Calculated properties

monoclinic PbBi₂Te₂Se₂ in P2/m
functional: HSE06
remark: doubtful: it includes the strain energy of another functional's geometry
energy of mixing from PbBi2Te4 and PbBi2Se4 in the R-3m structure: 23.67 meV/atom

B2 uranium monoantimonide
functional: r2SCAN
volume: 26 Å³/atom
expt.: USb (Fm-3m): volume = 29.85 Å³/atom (diffraction)

SrNi4In2 in I4/mcm, (101) surface, 13.8 Å film
functional: r2SCAN
density of states within about 0.2 eV of the Fermi level: 0.827 states/eV per atom

trigonal Ti₂MoC₂Si in P3m1, Ga-for-Si substitution (6-fold site), 1-in-8 replacement
functional: PBEsol
density of states within about 0.4 eV of the Fermi level: 0.391 states/eV per atom

cubic Cu₂P in Fm-3m, (111) facet, 12.5 Å slab
functional: r2SCAN
work function: 4.7 eV

trigonal Hf₂NbS₃Te₃ in P3m1
functional: HSE03
density of states within about 0.4 eV of the Fermi level: 0.365 states/eV per atom

CoPdNi2 in R3m, (11-20) surface, 7.7 Å film
functional: WC
remark: doubtful: it includes the strain energy of another functional's geometry
surface energy: 2.5 J/m2

Sc9HfAl2 in P4/mmm, neutral Sc-on-Al antisite, 24-atom cell, from the pure elements
functional: vdW-DF-C09
remark: doubtful: it includes the strain energy of another functional's geometry
formation energy: 1.4 eV

tetragonal CaCo₂Sn₂ in I4/mmm, (101) facet, 7.8 Å slab
functional: WC
density of states within about 0.2 eV of the Fermi level: 0.738 states/eV per atom

orthorhombic Ag₂CdGeS₄ in Pna2₁
functional: PBEsol+D3
remark: doubtful: it includes the strain energy of another functional's geometry
formation energy: -0.4 eV/atom

Mg5CdSSe5 in P31m
functional: PBEsol
volume: 26 Å³/atom

VB in Pnma
functional: r2SCAN
formation energy: -0.9 eV/atom
expt.: VB (Cmcm): formation enthalpy = -138.49 kJ/mol (298 K)